Simulation summary

Hf₅Ru₄Ni in P4/mmm
functional: HISS
density of states within about 0.2 eV of the Fermi level: 0.306 states/eV per atom

NbOBr₂ in P1̄, sheet, 1 layer thick
functional: TM
electron affinity: 4.80 eV

IrPdCo2Si2 in P4mm
functional: r²SCAN+rVV10
density of states within about 0.4 eV of the Fermi level: 0.636 states/eV per atom
spin polarisation near the Fermi level: -56.53 %
largest spin moment on one atom: 1.107 μB

Fe₃Co₂PtNi₆ in P3m1, substitutional Ag on the Ni site (site 2 of 6), 16.7% Ag substitution
functional: r²SCAN
density of states within about 0.4 eV of the Fermi level: 0.994 states/eV per atom
spin polarisation near the Fermi level: -71.55 %
net spin moment of the cell: 16.37 μB
largest spin moment on one atom: 3.054 μB

Fe₂Rh₂Pt₅ (010) in Fmmm, d_slab = 11.4 Å
functional: BEEF-vdW
work function: 5.33 eV

BaNiO₂ in P3₁21
functional: rigid-ion Morse (force field)
bulk modulus: 74 GPa

γ′-Pt₃Al, substitutional Sn on the Al site, 1 of 8 replaced
functional: AM05
density of states within about 0.4 eV of the Fermi level: 0.580 states/eV per atom

V₂AlC (112̄0) in R3m, d_slab = 4.3 Å
functional: HSE
remark: doubtful: it includes the strain energy of another functional's geometry
surface energy: 2.68 J/m²

BaSrZnSeO₆ in F4̄3m
functional: MACE-MPA-0 (machine-learned potential)
bulk modulus: 120 GPa

Ti₆As₂O in C2/m
functional: r²SCAN
volume: 14.6 Å³ per atom

In₂Ga₂Al₃N₇ in Cm, neutral Al on the In site (site 1 of 2), 28-atom host supercell
functional: GGA-PBEsol
remark: doubtful: the cell isn't fully relaxed
calculated widest gap near the Fermi level: 1.665 eV
calculated gap between filled and empty levels: 1.665 eV

LaCuS₂ in P3m1
functional: HSE
calculated band gap: 2.72 eV

MgTiAu₄ in P4/mmm
functional: HSE
density of states within about 0.2 eV of the Fermi level: 0.413 states/eV per atom

Pd₃CuIn₂ (110) in P4/mmm, d_slab = 6.9 Å
functional: GGA-PBEsol
work function: 4.70 eV

Ag₂ZnGeTe₄ in I4̄
functional: r²SCAN
lattice constant a: 6.360 Å
lattice constant c: 12.08 Å

ZnBr₂ in I4̄2d
functional: PET-OMAD-S (machine-learned potential)
volume: 29.5 Å³ per atom
observed: ZnBr2 (I41/acd): volume = 29.42 Å³/atom (diffraction)

Nb₂Mn₃Rh in P6₃/mmc, neutral Mn vacancy, 36-atom host supercell
functional: HSE12s
density of states within about 0.4 eV of the Fermi level: 0.722 states/eV per atom

EuCd₂Sb₂ (0001) in P3̄m1, d_slab = 22.3 Å
functional: r²SCAN
remark: doubtful
density of states within about 0.2 eV of the Fermi level: 0.464 states/eV per atom

AgCd2AlO4 in I-42m, (100) surface, 7.6 Å film
functional: GGA-PBEsol
surface energy: 1.20 J/m²

Sc₃PtZn₃Si₂ (101̄0) in P6̄2m, d_slab = 16.9 Å
functional: r²SCAN
density of states within about 0.2 eV of the Fermi level: 0.348 states/eV per atom

rocksalt AlN, substitutional Zn on the Al site, 1 of 16 replaced
functional: DSH
remark: doubtful
net spin moment of the cell: 1 μB

Mg2CdHgSe4 in P3m1
functional: LDA
electron effective mass: 0.05 electron masses

BaLaTe₂ in R3m, neutral Ba vacancy, 28-atom host supercell
functional: r²SCAN
density of states within about 0.4 eV of the Fermi level: 0.529 states/eV per atom

SrCuGe in P-6m2, (11-20) surface, 10.4 Å film
functional: GGA-PBEsol
density of states within about 0.2 eV of the Fermi level: 0.667 states/eV per atom

Zr₆AuGa in Pm3̄
functional: r²SCAN
lattice constant a: 5.495 Å

KLiZnTe₂ (110) in C2/m, d_slab = 8.3 Å
functional: LDA
electron affinity: 2.46 eV

BaSrInGaO₅ in Cm
functional: PBEsol+D3(BJ)
remark: doubtful: it includes the strain energy of another functional's geometry
energy of mixing from Ba2InGaO5 and Sr2InGaO5 in the Ima2 structure: 11.29 meV/atom

CaLa₂Cu₂O₆ (101) in I4/mmm, d_slab = 7.4 Å
functional: r²SCAN
mean distance to the nearest neighbour: 2.104 Å
distance between the film's outermost nuclei: 6.917 Å
shortest distance between two atoms: 1.881 Å

Zr₄Mo₄CN₇ in Pm, neutral native N interstitial, 32-atom host supercell
functional: r²SCAN
largest shift of a host atom: 0.349 Å

Rb₂CaZn₂Se₄ in C2/m
functional: HSE
calculated band gap: 2.76 eV

Cs2RuF2I4 in I4/mmm
functional: r²SCAN0
largest spin moment on one atom: 1.808 μB

Rh₃Ga₂S₂ in R3̄m
functional: r²SCAN
density: 7.622 g/cm³
mean distance to the nearest neighbour: 2.374 Å
lattice constant a: 5.513 Å
lattice constant c: 12.72 Å
mean distance from Ga to its 6 nearest neighbours: 2.681 Å